Calculated properties

triclinic Sc4Te4Se (space group P-1); DFT (r2SCAN); lattice constant a 4.060 Å; lattice parameter b 7.085 Å; lattice constant c 9.086 Å; ρ 5.340 g/cm³; average nearest-neighbour interatomic distance 2.831 Å; mean Te–neighbor distance (4 nearest neighbors) 2.922 Å
cubic perovskite BaNbO3 (space group Pm-3m), Al replacing Nb (Al_Nb), on 1 of 7 sublattice sites; DFT (r2SCAN); lattice constant a 4.070 Å; average distance from the dopant site to its 6 nearest neighbors 1.987 Å; change in average atomic volume -2.186 %
trigonal PdSeS (space group P3m1), Cl replacing S (Cl_S), on 1 of 9 sublattice sites; r2SCAN+D3(BJ); lattice constant a 3.648 Å; lattice constant c 4.890 Å; average distance from the dopant site to its 3 nearest neighbors 2.555 Å; change in average atomic volume 1.784 %
trigonal InAl3N3P (space group P3m1), S replacing P (S_P), on 1 of 4 sublattice sites; DFT (r2SCAN); lattice constant a 3.375 Å; lattice constant c 11.25 Å; average distance from the dopant site to its 4 nearest neighbors 2.314 Å; change in average atomic volume -0.151 %
Ti5Sn4 (space group P63/mcm); DFT (r2SCAN); lattice constant a 8.357 Å; lattice constant c 5.654 Å
pyrite-type PdSe2, Co replacing Pd (Co_Pd), dopant: Co, 25%; rev-vdW-DF2; lattice constant a 6.111 Å; average distance from the dopant site to its 6 nearest neighbors 2.407 Å; change in average atomic volume -5.479 %
chalcopyrite CuGaSe2, Nb replacing Cu (Nb_Cu), on 1 of 10 sublattice sites; DFT (r2SCAN); lattice constant a 5.638 Å; lattice constant c 11.20 Å; average distance from the dopant site to its 4 nearest neighbors 2.495 Å; change in average atomic volume 2.039 %
MgTi2O5 (space group C2/c), V substituting for Ti, 1 in 12; hybrid DFT (HSE06); lattice constant a 9.959 Å; lattice parameter b 5.125 Å; lattice constant c 6.983 Å; average distance from the dopant site to its 5 nearest neighbors 1.904 Å; change in average atomic volume -0.224 %
orthorhombic H2MnOCl2 (space group Pnma); DFT (r2SCAN); lattice constant a 9.013 Å; lattice parameter b 3.688 Å; lattice constant c 11.51 Å [measured: a = 9.034, b = 3.688, c = 11.539 Å (298 K, diffraction, on the paper's own axes)]
Fe6Co4PdNi (space group P4mm), Mn substituting for Fe (site 6 of 6), 16.7% Mn; DFT-PBEsol; lattice constant a 2.780 Å; lattice constant c 17.79 Å; average distance from the dopant site to its 14 nearest neighbors 2.604 Å; change in average atomic volume 0.766 %
tetragonal TiTaNb2N4 (space group P4mm); DFT (r2SCAN); lattice constant a 3.059 Å; lattice constant c 8.924 Å
cubic HfFePtAl (space group F-43m), Ga replacing Al (Ga_Al), on 1 of 8 sublattice sites; DFT (r2SCAN); lattice constant a 6.239 Å; average distance from the dopant site to its 8 nearest neighbors 2.719 Å; change in average atomic volume 0.049 %
tetragonal Ir2Ni3Cu3Al8 (space group P4mm); DFT (r2SCAN); lattice constant a 4.133 Å; lattice constant c 11.88 Å
triclinic SrCl4 (space group P-1); DFT (r2SCAN); lattice constant a 5.321 Å; lattice parameter b 7.852 Å; lattice constant c 7.853 Å; ρ 2.606 g/cm³; average nearest-neighbour interatomic distance 2.529 Å; minimum nearest-neighbour distance 2.078 Å
monoclinic In3Al2As2Sb3 (space group Cm); DFT (r2SCAN); lattice constant a 7.590 Å; lattice parameter b 4.389 Å; lattice constant c 18.27 Å
cubic LiNbOsSn (space group F-43m), Al replacing Sn (Al_Sn), dopant: Al, 25%; DFT (r2SCAN); lattice constant a 6.288 Å; average distance from the dopant site to its 8 nearest neighbors 2.663 Å; change in average atomic volume -1.992 %
Ba3AlO5 (space group I4/mcm), Zn substituting for Al, 1 in 8; DFT (r2SCAN); lattice constant a 7.219 Å; lattice constant c 11.71 Å; average distance from the dopant site to its 4 nearest neighbors 1.874 Å; change in average atomic volume 0.203 %
trigonal Sn3PtS5Se3 (space group P3m1), In replacing Sn (In_Sn) (site 2 of 3), on 1 of 9 sublattice sites; r2SCAN+D3(BJ); lattice constant a 3.710 Å; lattice constant c 22.70 Å; average distance from the dopant site to its 6 nearest neighbors 2.622 Å; change in average atomic volume -2.713 %
trigonal Ge3Bi12Si2Te19 (space group P31m), intermediate pair configuration; r2SCAN+rVV10; lattice constant a 7.417 Å; lattice constant c 24.14 Å; minimum Si–Si separation 4.282 Å
rhombohedral Cd5ZnS6 (space group R3); DFT (r2SCAN); lattice constant a 7.108 Å; lattice constant c 20.04 Å
cubic PtAg3 (space group Pm-3m), Ca replacing Ag (Ca_Ag), on 1 of 24 sublattice sites; DFT (r2SCAN); lattice constant a 4.069 Å; average distance from the dopant site to its 12 nearest neighbors 2.921 Å; change in average atomic volume 1.304 %
In7N2PAs4 (space group Imm2), Sn substituting for In (site 1 of 7), 14.3% Sn; DFT (r2SCAN); lattice constant a 4.059 Å; lattice parameter b 4.161 Å; lattice constant c 39.77 Å; average distance from the dopant site to its 2 nearest neighbors 2.248 Å; change in average atomic volume 0.895 %
ScAgTiS4 (space group Imma), Sb substituting for Ti, 1 in 4; DFT (r2SCAN); lattice constant a 7.413 Å; lattice parameter b 7.547 Å; lattice constant c 10.57 Å; average distance from the dopant site to its 6 nearest neighbors 2.603 Å; change in average atomic volume 2.284 %
trigonal HfNbWC3 (space group P3m1); DFT (r2SCAN); lattice constant a 3.177 Å; lattice constant c 7.744 Å; ρ 12.05 g/cm³; average nearest-neighbour interatomic distance 2.226 Å; minimum nearest-neighbour distance 2.182 Å
MgC2 (space group P42/mnm), Co substituting for Mg, 1 in 16; hybrid DFT (HSE06); lattice constant a 3.914 Å; lattice constant c 4.890 Å; average distance from the dopant site to its 2 nearest neighbors 1.945 Å; change in average atomic volume -1.869 %
Pb3Sn3Se2Te4 (space group P-1); DFT-PBEsol; lattice constant a 4.414 Å; lattice parameter b 8.857 Å; lattice constant c 9.910 Å
rhombohedral MgLa2MnO6 (space group R-3), Li replacing Mg (Li_Mg), on 1 of 4 sublattice sites; DFT (r2SCAN); lattice constant a 5.501 Å; lattice constant c 13.23 Å; average distance from the dopant site to its 6 nearest neighbors 2.038 Å; change in average atomic volume -0.723 %
cubic Gd2O3 (space group Ia-3), Ru replacing Gd (Ru_Gd) (site 1 of 2), on 1 of 16 sublattice sites; DFT-PBEsol; lattice constant a 10.64 Å; average distance from the dopant site to its 6 nearest neighbors 2.119 Å; change in average atomic volume -2.180 %
MoSi2-type Ti2Pd (space group I4/mmm), Ta replacing Ti (Ta_Ti), on 1 of 18 sublattice sites; DFT (r2SCAN); lattice constant a 3.104 Å; lattice constant c 9.972 Å; average distance from the dopant site to its 14 nearest neighbors 2.945 Å; change in average atomic volume 0.511 %
rhombohedral ScBiSb2Te6 (space group R3m), Pb replacing Bi (Pb_Bi), on 1 of 4 sublattice sites; r2SCAN+D3(BJ); lattice constant a 4.249 Å; lattice constant c 61.87 Å; average distance from the dopant site to its 6 nearest neighbors 3.196 Å; change in average atomic volume -1.089 %
rhombohedral Nb3Mo3PtAl (space group R3); DFT (r2SCAN); lattice constant a 7.184 Å; lattice constant c 8.742 Å
ScZrZn3, film, in (010) orientation,, ~13 Å thick, indexed on the ordered crystal's axes; DFT-PBEsol; lattice constant a 3.207 Å; lattice parameter b 4.253 Å; average nearest-neighbour interatomic distance 2.618 Å; height difference Δz between the highest and lowest atoms 10.58 Å